First-principles data

formula; space group; case; theory; remark; calculated band gap Eg [eV]; experiment
Si₃GeC₂; Cc; biaxial ε∥ = +2.4%, (001) plane; HSE06; -; 0.92; -
NaMnO₂ (sodium manganese dioxide); P1̄; under 4.5 GPa pressure; HSE03; -; 3.27; -
In₂GaNAs₂; P3m1; -; r2SCAN; -; 0.00; -
W₂S₃Se; Cm; -; GLLB-SC; -; 1.35; -
TeSe₂; P4₃2₁2; -; HSE03; doubtful: the step to a band edge, which was taken from another method's bands, may not hold here; 0.89; -
indium gallium aluminum phosphide In₃Ga₂AlP₆; Cm; biaxially strained by +2.25% in the (001) plane, cell otherwise fixed; LDA; -; 0.77; -
spinel CuGa2O4; Fd-3m; -; LDA; -; 0.00; CuGa2O4 (amorphous): optical gap = 3.59 eV (film, as-deposited by RF sputtering, not crystallized, Tauc plot)
NaNbO₃ (sodium niobate); R3c; -; vdW-DF2; -; 2.73; NaNbO3 (Pbcm): band gap = 3.48 eV
Sb₂S₃ (antimony trisulfide); -; 2D sheet, -0.8% uniaxial strain along the shortest lattice vector; BLYP; -; 0.82; -
PbSrTiZrO6; F-43m; on the lattice of BaSrTiZrO6; HSE06; -; 3.95; -
strontium calcium ruthenium oxide SrCaRu₂O₆; I4̄2m; biaxial ε∥ = +3%, (001) plane; PBEsol; -; 0.00; -
CrCl₃ (chromium(III) chloride); -; 2D sheet, keeping the CrBr₃ lattice; HSEsol; -; 3.57; -
Rb₂SiF₆ (rubidium hexafluorosilicate); Fm3̄m; -0.5% strain applied along the [111] axis; HSE06@PBE; -; 9.58; -
Ti₂SSe₃; P3m1; -; HSE06; -; 0.00; -
NaReO4; I41/a; -; HSE06@PBE; -; 5.16; -
Ga₄TeSe₃; P3m1; +1% strain applied along the [0001] axis; GW (G0W0 from PBE); -; 1.26; -
marshite (copper(I) iodide); -; -; GW (G0W0 from PBE); -; 2.14; band gap = 3.12 eV
GeSi₃; P3m1; -; TPSS; -; 0.43; -
AgCuAu₂Sn₂ intermetallic; Immm; +0.75% strain applied along the [001] axis; PBE; -; 0.00; -
Na₄B₂O₅; C2/c; biaxial ε∥ = -1%, (100) plane; HSE06@PBE; -; 5.48; -
Cs₂AuAsBr₆; Fm3̄m; -; PBE; -; 0.00; -
Cs₂PtI₆ (cesium platinum iodide); Fm3̄m; biaxial ε∥ = +0.8%, (111) plane; HSE06@PBE; -; 1.30; unstrained Cs2PtI6 (Fm-3m): optical gap = 1.3 eV (powder, UV-vis-NIR with integrating sphere)
LiSbS₃; R3c; -; HSE06@PBE; -; 1.11; -
AgCu2Sn; Pmn21; +0.5% biaxial strain in the (001) plane; PBE+rVV10L; -; 0.00; -